Compound; Space group; System; Functional; Remark; Result; experimental value
Ir2Ni; No. 62; (001) surface plane, film thickness 11.8 Å; DFT-r2SCAN; -; DOS near EF (about ±0.2 eV) 1.535 states/eV per atom; -
Sc2CrIr5B2; No. 127; Ga(B) defect, 1 of 8 replaced; r2SCAN+rVV10; -; substitutional energy 1.70 eV; -
V2MoSi; No. 131; neutral Va(Mo) defect, cell size N_atoms = 32; DFT (LDA); doubtful: the average over energy may be far from the value at the Fermi level itself, and can even change the other way; DOS near EF (about ±0.4 eV) 0.838 states/eV per atom; -
AlSCl; P21/m; Zn substituting for Al, 1 in 8; B3LYP; -; "calculated largest energy gap near the Fermi level 3.893 eV; calculated energy of the lowest unoccupied state relative to the highest occupied state 1.291 eV; net μ_spin per cell 1 μB; maximum atom-resolved spin moment 0.389 μB"; -
Mn5Ir; No. 189; (10-10) surface plane, film thickness 7.6 Å; DFT-HSE06; -; calculated bandgap energy 0.00 eV; -
Ga2Al4AsSb5; No. 5; Ge(Sb) defect (site 2 of 5), 1 of 15 replaced; DFT-r2SCAN; -; "a 6.062 Å; unit-cell edge length b 18.16 Å; unit-cell parameter c 6.061 Å; mean dopant–neighbour distance over the 4 closest atoms 2.487 Å; per-atom volume change ΔV/V0 -1.157 %"; -
TaPd2; I4/mmm; (001) surface, 8.4 Å film; r2SCAN+SOC; -; surface energy per unit area 2.23 J m-2; -
Au3SnBi3; -; (10-11) film, ~14 Å thick, indexed on the ordered crystal's axes, outermost Bi replaced by Pb; DFT-PBEsol; -; DOS near EF (about ±0.2 eV) 0.419 states/eV per atom; -
MnFe2Ni3; No. 38; -; DFT (LDA); -; "DOS near EF (about ±0.2 eV) 1.597 states/eV per atom; DOS spin polarization near EF 11.44 %; maximum atom-resolved spin moment 2.557 μB"; -
ilmenite CdSnO3; R-3; Si substituting for Sn, 1 in 8; DFT-r2SCAN; -; substitutional energy -2.37 eV; -
Ba3PdSn3; No. 2; -; DFT-PBEsol; -; "a 4.878 Å; unit-cell edge length b 6.642 Å; unit-cell parameter c 15.65 Å"; -
Ti2WNb2C5; No. 160; neutral Va(C) defect (next to 3 Nb and 3 Ti), pure-element reservoirs, 40-atom supercell; r2SCAN+SOC; doubtful: it includes the strain energy of another functional's geometry; energy of formation 0.84 eV; -
ThIrAl; No. 157; -; DFT-r2SCAN; -; "a 7.186 Å; unit-cell parameter c 4.157 Å"; -
double perovskite MgLa2PtO6; -; Cu(Mg) defect, 1 of 4 replaced; DFT-PBEsol; doubtful; calculated largest energy gap near the Fermi level 1.534 eV; -
Ta2Mo4RuIr; No. 47; -; PET-OMat-S (machine-learned potential); -; "Voigt–Reuss–Hill shear modulus 100.0 GPa; VRH Young's modulus 264.1 GPa; Γ-point frequency of the computational cell's topmost phonon branch 267.0 cm^-1; Hill-averaged Poisson ratio 0.320; polycrystalline longitudinal elastic wave velocity vl 5.309 km s⁻¹; transverse wave speed cT in a polycrystalline solid 2.729 km s⁻¹"; -
YPt2Cu; No. 123; neutral Cu(Y) defect, cell size N_atoms = 32; DFT-HSE06; -; DOS near EF (about ±0.4 eV) 0.171 states/eV per atom; -
Cd2Zn3S3Se2; No. 160; Al(Cd) defect (next to 4 S), 12.5% Al-doped; DFT-r2SCAN; -; "a 4.006 Å; unit-cell parameter c 49.67 Å; mean dopant–neighbour distance over the 4 closest atoms 2.291 Å; per-atom volume change ΔV/V0 -0.253 %"; -
ZnAlAsS; No. 160; (11-20) surface plane, film thickness 9.8 Å; HISS; -; electron affinity χ 3.70 eV; -
Ti2Pt2In; -; (100) film, ~7 Å thick, indexed on the ordered crystal's axes, outermost Pt replaced by Pd; DFT-HSE06; -; DOS near EF (about ±0.2 eV) 0.643 states/eV per atom; -
Sc2Au4ZnGa; R-3m; (11-20) surface, 11.5 Å film; r2SCAN+SOC; -; DOS near EF (about ±0.2 eV) 0.485 states/eV per atom; -
AuAg; Pmma; (001) surface, 5.0 Å film; DFT-HSE06; doubtful; work function φ 5.00 eV; -
BiSeBr; No. 186; sheet, 2 monolayers; HSE12; -; calculated min. direct gap 2.301 eV; BiSeBr (Pnma): smallest direct gap 1.54 eV (film, room-temperature photoluminescence peak)
SnSiGe2C4; No. 24; -; evGW@r2SCAN; -; calculated bandgap energy 2.08 eV; -
LuRe2; P63/mmc; (10-10) surface, 9.2 Å film; DFT-PBEsol; -; work function φ 3.47 eV; -
Nb3N; No. 62; -; r2SCAN+SOC; -; V/N 15.1 Å^3/atom; -
YAgS2; C2/m; (110) surface, 11.5 Å film; DFT-r2SCAN; -; calculated bandgap energy 2.60 eV; -
Sr3Si2As4; No. 15; (001) surface plane, film thickness 12.4 Å; DFT-r2SCAN; -; electron affinity χ 2.97 eV; -
CaNi4O8; No. 166; P(O) defect (site 2 of 2), 3.12% P-doped; DFT-HSE06; doubtful; "calculated largest energy gap near the Fermi level 1.430 eV; calculated energy of the lowest unoccupied state relative to the highest occupied state 1.430 eV"; -
Au5Zn4Ge; P4/mmm; (101) surface, 9.4 Å film; vdW-DF; doubtful: it includes the strain energy of another functional's geometry; surface energy per unit area 1.17 J m-2; -
Sc3GaAl4N8; No. 8; neutral Va(N) defect (site 2 of 8), pure-element reservoirs, 32-atom supercell; MS1; doubtful: it includes the strain energy of another functional's geometry; energy of formation 4.11 eV; -
Nb8RhCo2Sb4; No. 121; neutral Va(Co) defect, pure-element reservoirs, 30-atom supercell; DFT-r2SCAN; -; energy of formation 2.24 eV; -
Cd2ZnHg3S5Te; No. 1; -; DFT (LDA); doubtful: it includes the strain energy of another functional's geometry; ΔHf -0.43 eV per atom; -